Computed values

| Crystal | Symmetry | Method | Lattice constant a [Å] | experiment |
|---|---|---|---|---|
| cubic CaO3Zr | Pm-3m, no. 221 | RPBE | 4.167 | a = 4.02 Å (diffraction) |